1. CaSn2Br6 (R-3m, #166): rVV10 cell volume per atom 33.6 A^3/atom
2. ZrNbC2 (R3m): DFT (PBEsol) cell volume per atom 12.1 A^3/atom
3. Ni2CuAl3 (Cmmm), at 10 GPa: hybrid DFT (HSE06) cell volume per atom 11.5 A^3/atom
4. zirconium disulfide (C2/m, #12): HSE06+D3(BJ) cell volume per atom 21.6 A^3/atom
5. Zr3HfN4 (Pmm2): DFT (PBEsol) cell volume per atom 11.7 A^3/atom
6. La2Ge2Se (R-3m, #166), at 8 GPa: DFT (r2SCAN) cell volume per atom 23.7 A^3/atom
7. ordered In0.375Ga0.625P (R3m, #160): GFN1-xTB (tight binding) cell volume per atom 23.6 A^3/atom
8. Cu3S (Cmcm, #63): DFT (PBEsol) cell volume per atom 12.7 A^3/atom
9. xenon (P63/mmc, #194), at 3 GPa: vdW-DF3-opt1 cell volume per atom 42.1 A^3/atom
10. GeSiC2 (R3m), +0.5% uniaxial strain along [0001]: SOGGA11 cell volume per atom 11.5 A^3/atom
11. Rh3P2 (P-4m2, #115): r2SCAN+SOC cell volume per atom 13.9 A^3/atom
12. Ge2N2O (Imm2, #44), -0.8% biaxial strain in the (001) plane: MACE-MPA-0+D3(BJ) (machine-learned potential) cell volume per atom 13.6 A^3/atom [expt.: unstrained Ge2N2O (Cmc21): volume 13.68 Å³/atom (diffraction)]